| Compound | Space group | System | experiment | Theory | Result |
|---|---|---|---|---|---|
| indium tantalum sulfide In3TaS2 | P-6m2 | - | - | r2SCAN+rVV10 | formation energy from the elements -0.67 eV atom⁻¹ |
| Bi2Al5Se8Br5 | P3m1 | - | - | r2SCAN+rVV10 | theoretical minimum direct band gap 1.70 eV |
| lithium lutetium oxide LiLuO2 | I41/amd | - | - | DFT-r2SCAN | ρ_calc 7.45 g cm⁻³; decomposition energy ΔE_d (compound minus competing phases) 8 meV atom⁻¹ |
| Cs3BP2 | C2/c | - | volume 36.78 Å³/atom (diffraction) | DFT-r2SCAN | average volume per atom 38.9 Å3/atom |
| lithium tetraselenophosphate | P-43m | - | - | HSEsol | formation energy from the elements -0.81 eV atom⁻¹ |
| VMnSi4 | P4/mmm | - | - | DFT-PBE | G-modulus 135 GPa; modulus of elasticity in tension 324 GPa |
| U2CN | R-3m | - | - | DFT-PBEsol | PBEsol bandgap without the f bands for the valence state in the Hubbard-I approximation 0.0 eV |
| cobalt iodide | I-42d | - | - | r2SCAN+rVV10 | largest atomic magnetic moment 2.39 μB; μ_0M 0.00 T; ferromagnetic stabilization energy relative to the lowest competing magnetic order -55.3 meV per magnetic atom |
| ZrLi2SiO5 | P-1 | - | - | DFT-r2SCAN | B_0 74 GPa |
| Lu-Ag-Al compound Lu2Ag2Al | P4/mbm | - | - | DFT-r2SCAN | average volume per atom 21.6 Å3/atom |
| sodium manganese chloride Na2MnCl4 | Pbam | - | volume 22.66 Å³/atom (diffraction) | r2SCAN+U+rVV10 | average volume per atom 22.1 Å3/atom |
| calcium molybdate | Cmcm | - | CaMoO4 (I41/a): band gap 4.76 eV (single crystal, optical absorption edge) | DFT-r2SCAN | theoretical electronic band gap 4.20 eV |
| KFe2SbO5 | P3 | - | - | r2SCAN+U | theoretical minimum direct band gap 2.70 eV |
| BaFeS2O8 | P-1 | double counting: following, kelvin: 600 | - | PBEsol+DMFT at 600 K | magnetic-ion share of the DMFT DOS at the gap edge where that share is smaller (0 if gapless or if a wide band sets the gap) 90 % |
| tripotassium vanadate | I-42m | no spin | K3VO4 (I-42m): volume 17.82 Å³/atom (diffraction) | DFT-PBE | average volume per atom 19.4 Å3/atom |
| TaO(BO3) | Pmn21 | - | TaO(BO3) (I41/amd): volume 8.82 Å³/atom (diffraction) | DFT-r2SCAN | average volume per atom 10.2 Å3/atom |
| lithium vanadium fluoride Li5VF8 | Cmmm | - | - | r2SCAN+U | theoretical electronic band gap 1.88 eV |
| Sr2AsF | Pmmn | - | - | DFT-r2SCAN | theoretical electronic band gap 1.05 eV |
| MgSnF6 | R-3 | - | - | DFT-r2SCAN | high-frequency dielectric constant ε_∞ (r2SCAN) 2.08 |
| lithium manganese zinc arsenide Li3Mn2ZnAs3 | P3m1 | - | - | r2SCAN+rVV10 | average volume per atom 17.6 Å3/atom |
| CdXe2Br2 | P-3m1 | - | - | rev-vdW-DF2 | theoretical electronic band gap 3.12 eV |
| rubidium silver carbide RbAgC2 | P42/mmc | - | - | DD-RSH-CAM with spin-orbit coupling | theoretical smallest vertical gap relative to the band gap E_g, both from DD-RSH-CAM 0.00 eV |
| Mn2Mg2AsBr5 | R-3m | - | - | r2SCAN+U+rVV10 | theoretical minimum direct band gap 1.08 eV |
| lutetium tantalate | Pnc2 | - | - | r2SCANh | net magnetic moment μ 0.00 μ_B/atom |